DFT results

MACE-MPA-0 (machine-learned potential) gives ordered MgS0.75Te0.25 [Amm2] a compression modulus of 48 GPa.

GGA-PBEsol gives the (100) surface of RuAl2 [I4/mmm] (9.5 Å film) (remark: doubtful: it includes the strain energy of another functional's geometry) a specific surface energy of 2.71 J m⁻².

rev-vdW-DF2 gives a sheet of Ge1 S1 Se1 Sn1 [Pmc21] (2 ML) a reciprocal of the direction-averaged inverse hole effective mass of 0.482 m_e.

GGA-PBE predicts that S4 Sn1 Ti1 (110) [Imma] (thickness t = 7.5 Å) has an ionisation energy of 6.08 eV.

CHGNet 0.3.0+D3(BJ) (machine-learned potential) gives a sheet of 4H-SnS2 [P63mc] (3 ML) a cleavage energy of 0.37 J m⁻².

PBE+D3(BJ) predicts that a sheet of Sb2 Se3 [Pnma] (1-layer) has a cleavage energy of 0.54 J m⁻².

PET-OMat-S (machine-learned potential) gives Co4 Cu1 (001) [Immm] (thickness t = 12.2 Å) a specific surface energy of 2.53 J m⁻².

HSE06+D3(BJ) predicts that the neutral O vacancy (site 1 of 6) in Cd2 Mg1 O6 Zn3 [Cm] (cell size N_atoms = 36) has a theoretical largest E_g near the Fermi energy of 2.500 eV and a theoretical energy gap between occupied and unoccupied states of 2.500 eV.

GGA-PBEsol predicts that As1 In2 N1 (11-20) [P3m1] (thickness t = 5.8 Å) has an average nearest-neighbor distance of 2.237 angstrom, a slab thickness between the outermost nuclei of 4.847 angstrom and a smallest interatomic separation of 2.069 angstrom.

GGA-PBEsol predicts that Te at the Sb position in CuPt-type GaAs0.5Sb0.5 (1-in-7 replacement) has an average DOS within approximately ±0.4 eV of the Fermi level of 0.127 states/eV per atom.

PET-MAD-S 1.6 (machine-learned potential) predicts that N2 W1 Zr1 [P-6] has a compression modulus of 282 GPa.

PBE+D3(BJ) predicts that a sheet of Co3 Cr1 O8 [R-3m] (1-layer) has an average DOS within approximately ±0.2 eV of the Fermi level of 0.753 states/eV per atom and a maximum spin magnetic moment on a single atom of 1.348 μB.

MACE-MPA-0 (machine-learned potential) gives Al1 Lu1 O3 [Imma] a volume per atom of 10.1 Å³/atom.

GGA-PBE predicts that the (010) surface of Ga2Te3 [Cc] (19.3 Å film) has a specific surface energy of 0.26 J m⁻².

GGA-PBE gives Hf2TiSi3C6 [P31m] a speed of sound (longitudinal, polycrystalline) of 6.546 km s⁻¹, a transverse elastic wave velocity in the polycrystal of 3.381 km s⁻¹ and a Debye temperature from elastic constants of 482.5 K.

HSE06@PBE predicts that S substituting for Se (site 1 of 2) in gamma-InSe [R3m] (1 in 14) has a theoretical largest E_g near the Fermi energy of 0.823 eV and a theoretical energy gap between occupied and unoccupied states of 0.823 eV. In experiments on undoped InSe (R3m), the band gap is 1.35 eV (at an unstated temperature, from exciton peaks in transmission).

r²SCAN predicts that the (010) surface of NiCuAl [Cm] (5.5 Å film) has a workfunction of 4.34 eV.

r²SCAN predicts that Co3 Fe1 Ni2 P4 [Pm] (remark: doubtful: it includes the strain energy of another functional's geometry) has a ΔH_f of -0.42 eV per atom.

GGA-PBE gives ε-FeSi (001) (thickness t = 4.5 Å) (remark: doubtful) an E_vac − E_CBM of 4.57 eV.

SCAN gives ferroelectric orthorhombic HfO2 (100) (thickness t = 10.4 Å) a theoretical lowest direct band-gap energy E_dir of 4.569 eV. In the lab, bulk HfO2 (monoclinic, P21/c) shows a smallest direct gap of 5.61 eV (powder, 300 K, diffuse reflectance).

SevenNet-l3i5 (machine-learned potential) predicts that a neutral Li-on-Al antisite (site 1 of 2) in Ag1 Al3 Li2 O6 [C2/m] (36-atom supercell, referenced to the pure elements) has a defect formation energy of 4.27 eV.

GGA-PBEsol predicts that Ca1 Ni2 P2 (100) [I4/mmm] (thickness t = 5.8 Å) has an average DOS within approximately ±0.2 eV of the Fermi level of 0.462 states/eV per atom.

r²SCAN predicts that Pt substituting for Au in LaAuAl3 [I4mm] (1 in 5) has an average DOS within approximately ±0.4 eV of the Fermi level of 0.296 states/eV per atom.

GGA-PBE gives a (001) film of LaTe (about 10 Å thick, with Y for the outermost La) a workfunction of 3.10 eV.